Simulation summary

compound & space group & system & functional & remark & result & observed \\
\hline
Sn2Pb3Si3 & Cm & - & r²SCAN & - & calculated density 6.307 g/cm³; average nearest-neighbor distance 2.604 Å; a 15.00 Å; b lattice parameter 4.366 Å; length of lattice vector c 7.688 Å; cell angle beta (conventional cell) 99.43 degrees & - \\
InCd$_{3}$ & Pm$\bar{3}$m & - & GGA-PBEsol & - & elastic constant C$_{44}$ 1.53 GPa; VRH Poisson's ratio 0.447 & - \\
In$_{2}$GaAlO$_{6}$ & Cm & uniaxially strained by -0.8% along [010] & GGA-PBE & - & a 12.68 Å; b lattice parameter 3.212 Å; length of lattice vector c 6.028 Å; calculated density 5.770 g/cm³; average nearest-neighbor distance 1.932 Å; shortest bond length from O to its first coordination sphere 1.805 Å & - \\
Pt3IrAl4 & R3 & +1% uniaxial strain along [0001] & PET-MAD-S 1.6 (machine-learned potential) & - & atomic volume 14 Å^3/atom & - \\
CdI2-type magnesium iodide & - & (0001)-plane biaxial strain: +2.4% & PBE+D3(BJ) & - & calculated energy band gap 3.3 eV & - \\
Cs$_{2}$TaNbO$_{6}$ & P4/mmm & - & GGA-PBEsol & - & lowest zone-centre optic mode frequency (negative when imaginary) -341.4 1/cm; average high-frequency dielectric constant 7.050; n$_{∞}$ (orientational average) 2.655 & - \\
Fe$_{6}$SnAs & P$\bar{6}$m2 & (0001)-plane biaxial strain: -2% & CHGNet 0.3.0 (machine-learned potential) & - & atomic volume 13 Å^3/atom & - \\
IGZO & R3m & (0001)-plane biaxial strain: +1.6% & RPBE & - & effective mass of electrons 0.19 m₀ & unstrained InGaZnO4 (R-3m): electron mass = 0.2 m_e (Seebeck coefficient against carrier density) \\
LaSnPd$_{2}$ & P4/mmm & - & r²SCAN & - & elastic constant C$_{33}$ 103.2 GPa; elastic constant C$_{44}$ 7.98 GPa; VRH Poisson's ratio 0.413; longitudinal wave speed c$_{L}$ in a polycrystal 3.557 km s⁻¹; aggregate shear-wave velocity V$_{S}$ 1.368 km s⁻¹; Θ$_{D}$ (elastic) 166.2 K & - \\
In$_{2}$PAs & P$\bar{4}$m2 & - & LDA & - & atomic volume 26 Å^3/atom & - \\
C15 TaV2 & Fd-3m & +3.6% biaxial strain in the (001) plane & GGA-PBE & - & calculated density 10.06 g/cm³; average nearest-neighbor distance 2.637 Å; shortest bond length from Ta to its first coordination sphere 2.878 Å; distance from tantalum to the furthest atom in its first coordination sphere 3.122 Å; out-of-plane strain ε$_{⊥}$ for the (001) orientation -4.115 % & - \\
ScTaAl$_{2}$ & Pmn2$_{1}$ & (001)-plane biaxial strain: -2% & GGA-PBEsol & - & average DOS within approximately ±0.2 eV of the Fermi level 0.668 states/eV per atom; energy difference ΔE with respect to the unstrained lattice 8.100 meV/atom; average in-plane normal stress (+ tensile, − compressive) -3.479 GPa & - \\
YIn$_{2}$AlN$_{4}$ & Pm & - & HSE06@PBE & - & calculated E$_{g}$ (direct) 1.986 eV & - \\
TaNbN$_{2}$ & Cm & (010)-plane biaxial strain: -2% & r²SCAN & - & atomic volume 13 Å^3/atom & - \\
CdZnO$_{2}$ & P3m1 & P = 10 GPa & GGA-PBE & - & a 3.321 Å; length of lattice vector c 11.29 Å; calculated density 6.462 g/cm³; average nearest-neighbor distance 2.021 Å; mean bond length between the Cd site and its 4 nearest neighbours 2.151 Å & - \\
potassium fluoride & Fm$\bar{3}$m & +2% uniaxial deformation along [001], cell otherwise fixed & GGA-PBEsol & - & effective mass of electrons 0.54 m₀ & - \\
Y$_{3}$Si$_{6}$N$_{11}$ & P4bm & (110)-plane biaxial strain: -0.75% & GFN1-xTB (tight binding) & - & calculated energy band gap 0.5 eV & - \\
arsenic triiodide & - & isolated sheet & LDA & - & IP 6.2 eV & - \\
marcasite-type FeP2 & Pnnm & +4.5% biaxial strain in the (001) plane & r²SCAN & - & atomic volume 13 Å^3/atom & - \\
rhombohedral Sb & R-3m & - & r²SCAN & doubtful & average DOS within approximately ±0.2 eV of the Fermi level 0.053 states/eV per atom; total-energy difference E − E_Pm$\bar{3}$m -78.09 meV/atom & - \\
TmFe4C4 & P42/nmc, #137 & - & GGA-PBE & - & a 4.831 Å; length of lattice vector c 6.907 Å & - \\
In2AlN3 & P-3m1 & -1.2% uniaxial strain along [11-20] & HSE06@PBE & - & calculated energy band gap 1.9 eV & - \\
ScAl3N4 & Cm & -1% biaxial strain in the (100) plane & r²SCAN & - & hole eff. mass (directional harmonic avg.) 3.087 m₀; energy difference ΔE with respect to the unstrained lattice 2.628 meV/atom; average in-plane normal stress (+ tensile, − compressive) -3.611 GPa & - \\
rutile VO2 & P42/mnm & +2% uniaxial strain along [100] & LDA & - & average DOS within approximately ±0.2 eV of the Fermi level 0.683 states/eV per atom; spin polarisation of the electronic states near the Fermi level 42.36 %; maximum site-projected spin moment 0.825 μ_B & - \\